Computed values

the learned potential PET-MAD, at its own relaxed structure and not DFT's predicts that La2ZnO4 (Cmce) has a volume in a learned potential, at its own relaxed structure of 13.96 Å³ per atom, a formation energy in a learned potential, at its own relaxed structures of -3.043 eV per atom and an energy above rivals in a learned potential, at its own relaxed structures of 67 meV per atom. r2SCAN+rVV10 predicts that ScC3Bi4 (P3m1) has a volume of 23.4 Å³/atom. HSE06 predicts that Li4MnTe3 (P-3m1) has a computed least direct gap of 2.57 eV. r2SCAN predicts that RuAl2Sn4 (P4/mmm) has a density of 6.76 g/cm³, an energy above competing phases of 225 meV/atom, a cohesive energy of 3.89 eV/atom and a states at Fermi level of 0.38 per eV per atom. r2SCAN predicts that Ni3IrSb8 (P2/m) has a magnetic moment of 0.00 μB/atom. r2SCAN predicts that MgRu5 (C2/m) (NSP calculation) has a density of 10.25 g/cm³, a cohesive energy of 5.50 eV/atom and a states at Fermi level of 0.752 per eV per atom. r2SCAN predicts that ThC (Cmcm) has a density of 10.34 g/cm³, an energy above competing phases of 192 meV/atom, a cohesive energy of 7.00 eV/atom and a states at Fermi level of 0.24 per eV per atom. When ThC (Fm-3m) is measured, the cohesive energy is 1435 kJ/mol (heats of formation). When ThC (NaCl type, Fm-3m) is measured, the density is 10.67 g/cm³ (x-ray). r2SCAN gives Li4O(O2) (Pnma) a volume of 8.8 Å³/atom. r2SCAN+rVV10 predicts that MoNi3As3 (Pmmn) has a volume of 13.8 Å³/atom. r2SCAN predicts that CoZn (P4/mmm) has a magnetisation μ0M in r2SCAN of 0.00 T. r2SCAN predicts that Al6ON3 (P1) (remark: the magnetic order is undecided) has a magnetic moment of 0.10 μB/atom. r2SCAN+rVV10 gives IrWO5 (Pmmm) (remark: the magnetic order is undecided) a magnetic moment of 0.04 μB/atom. PBEsol predicts that MnV11N6H2 (P1) has a formation energy of -0.97 eV/atom. r2SCAN predicts that Heusler Ni2ZrGa (Fm-3m) has a volume of 13.9 Å³/atom. In the lab, it shows a volume of 14.21 Å³/atom (diffraction). HSE06 predicts that Ge4Te3S (R3m) has a computed least direct gap of 0.26 eV and a computed band gap with spin-orbit coupling of 0.19 eV. r2SCAN+DMFT at 600 K with a fixed double counting predicts that CrSn (R3) (double counting: fixed, bands: r2scan, kelvin: 600) has a magnetic ions' share of the states at the poorer edge of the gap by DMFT, taken as 0 if there is no gap or a wide band sets it of 0.00 %. r2SCAN+U predicts that Cu2MnGeO4 (C222) has a magnetic moment of 0.00 μB/atom. r2SCAN+rVV10 gives Ba3Zr2S7 (P4_2/mnm) a computed band gap of 1.09 eV. Experimentally, it has a band gap of 1.28 eV (single crystal, 295 K, photoluminescence peak). r2SCAN predicts that K2SnSi3O9 (R3) has a magnetic moment of 0.00 μB/atom. r2SCAN+rVV10 gives Ni2ZrS4 (P63/mmc) a volume of 17.4 Å³/atom. r2SCAN+rVV10 predicts that Ni3RuSb3 (Cmcm) has a formation energy of -0.10 eV/atom. PBEsol gives a (20-21)-oriented surface of TiCrAs (P-62m) (NSP calculation) a surface energy of 2.08 J/m2. r2SCAN, from the elastic constants predicts that Be3WMo2N6 (P3m1) has a longitudinal sound speed of a polycrystal of 8.48 km/s, a shear sound speed of a polycrystal of 4.99 km/s and a Debye temperature from the elastic constants of 791 K. r2SCAN+U+rVV10 predicts that iron(II) tantalate (FeTa2O6) (P-1) has a computed least direct gap of 2.54 eV.